First-principles data

CaZn2O3 [C2, No. 5]
functional: PBE0@PBE
computed band gap: 4.2 eV

MnNiP2S6 [C2]
functional: PBEsol
computed band gap: 0.2 eV

MgCdTe2 [R3m]
functional: PBE
computed band gap: 1.4 eV

Pb2ZrTiO6 [Pmm2], -2.25% biaxial strain in the (001) plane
functional: rev-vdW-DF2
computed band gap: 2.3 eV

WMoSe4 [P-6m2, No. 187], +1% biaxial strain in the (0001) plane
functional: GW (G0W0 from PBE)
computed band gap: 1.2 eV
experiment: Mo0.5W0.5Se2 (monolayer, P63/mmc): optical gap = 1.65 eV (monolayer, 12 K, photoluminescence)

Sr2PdAu3Ge4 [I2_12_12_1, No. 24]
functional: PBEsol
computed band gap: 0.0 eV

SnSiSb2 [R3m, No. 160]
functional: HSEsol
computed band gap: 0.0 eV

Mg2AsI [R3m, No. 160], +1.5% uniaxial strain along [11-20]
functional: GW (G0W0 from PBEsol)
computed band gap: 1.5 eV

ScVAs2Br2 [Pm]
functional: GW (G0W0 from PBE)
computed band gap: 1.0 eV

C [Fmmm]
functional: GFN1-xTB (tight binding)
computed band gap: 0.0 eV
experiment: C (diamond, Fd-3m): band gap = 5.5 eV (300 K)

Mo4S2Se3Te3 [Pm, No. 6], +1.5% uniaxial strain along [100], other dimensions held
functional: LDA
computed band gap: 0.0 eV

Cd2SnZnO4 [Pm], -1.2% biaxial strain in the (001) plane
functional: revPBE+D3(BJ)
computed band gap: 0.2 eV

cubic potassium bromoplatinate [Fm-3m, No. 225]
functional: PBE0@PBE
computed band gap: 2.8 eV

YInAlN3 [Imm2]
functional: HSE06@PBE
computed band gap: 2.3 eV

caesium silver antimony bromide [P4/mmm, No. 123], P4/mmm order with 33% unlike pairs
functional: optB88-vdW
computed band gap: 0.0 eV
experiment: Cs2AgSbBr6 (double perovskite, Fm-3m): band gap = 1.64 eV (indirect)

germanium(II) sulfide [P6_3mc, No. 186]
functional: HSE06@PBE
computed band gap: 1.4 eV
experiment: GeS (Pnma): band gap = 1.59 eV (single crystal, room-temperature absorption)

Ga3AlN4 [P-43m], +0.5% uniaxial strain along [111]
functional: optB88-vdW
computed band gap: 2.4 eV
experiment: Al0.25Ga0.75N (alloy, amorphous): optical gap = 4.1 eV (film, from transmission cutoff near 300 nm, UV-visible transmission)

ZrCu [Pm-3m, No. 221], -1.5% biaxial strain in the (001) plane
functional: PBE
computed band gap: 0.0 eV

CuInC2O6 [R-3, No. 148], +2.25% biaxial strain in the (0001) plane
functional: PBEsol+D3(BJ)
computed band gap: 0.2 eV

NbW2HfSe8 [Pmm2, No. 25]
functional: r2SCAN+rVV10
computed band gap: 0.0 eV

GeSiO4 [F-43m, No. 216], at 5 GPa
functional: B3LYP
computed band gap: 6.6 eV

GeSb2SeTe3 [R3m, No. 160], -1% biaxial strain in the (0001) plane
functional: LDA
remark: doubtful: the k-points may have missed a band edge, or a crossing of bands
computed band gap: 0.2 eV

W3Nb3Co7 [R3m, No. 160], on the lattice of W3Mo3Co7
functional: LAK
computed band gap: 0.0 eV

Al2PSb [P-4m2], -1.2% uniaxial strain along [100]
functional: GW (G0W0 from PBE)
computed band gap: 1.2 eV